First-principles data

PBE gives LaGdV$_2$O$_8$ (space group I-4m2) a cell volume per atom of 15 Å³/atom.

PBE predicts that TaNb$_2$ZrN$_4$ (space group R3m) has a cell volume per atom of 11 Å³/atom.

vdW-DF-C09 gives BiSbTe$_4$ (space group C2/m) a cell volume per atom of 32 Å³/atom.

rev-vdW-DF2 gives trigonal Se a cell volume per atom of 26 Å³/atom. When Se (P3221) is measured, the volume is 26.10 Å³/atom (diffraction).

r2SCAN predicts that HfNbC$_2$ (space group P4/mmm) has a cell volume per atom of 12 Å³/atom.

PET-OMAD-S+D3(BJ) (machine-learned potential) predicts that Li$_5$F$_3$Cl$_2$ (space group R-3m) (pressurized to 1.5 GPa) has a cell volume per atom of 11 Å³/atom.

MACE-MPA-0+D3(BJ) (machine-learned potential) predicts that LiGaO$_2$ (space group I4$_1$/amd) has a cell volume per atom of 9 Å³/atom. In experiments on LiGaO2 (Pna21), the volume is 10.75 Å³/atom (diffraction).

r2SCAN gives ordered Ba$_{0.5}$Sr$_{0.5}$TiO$_3$ (space group P4mm) a cell volume per atom of 12 Å³/atom.

MACE-MPA-0 (machine-learned potential) predicts that Fe2PtNi9 (space group P4/mmm) (+1% biaxial strain in the (001) plane) has a cell volume per atom of 12 Å³/atom.

PBEsol predicts that FeCoO$_2$ (space group P3m1) (-0.75% uniaxial strain parallel to [0001]) has a cell volume per atom of 9 Å³/atom.

PBEsol gives KTiPCl (space group R3m) (-3% uniaxial strain along [0001]) a cell volume per atom of 21 Å³/atom.

MACE-MPA-0 (machine-learned potential) gives Hf2SiN4 (space group Cc) a cell volume per atom of 12 Å³/atom.

rev-vdW-DF2 predicts that TiMoS$_4$ (space group P-6m2) (-1% uniaxial strain parallel to [1-100]) has a cell volume per atom of 18 Å³/atom.

PBE predicts that ordered Sc$_{0.875}$In$_{0.125}$N (space group P2/m) has a cell volume per atom of 12 Å³/atom.

r2SCAN gives hexagonal Gd$_2$O$_3$ ((0001)-plane biaxial strain: -1%) a cell volume per atom of 14 Å³/atom. As measured, unstrained Gd2O3 (Ia-3) has a volume of 15.70 Å³/atom (diffraction).

PBEsol predicts that MgZn$_2$O$_3$ (space group P6$_3$mc) has a cell volume per atom of 12 Å³/atom.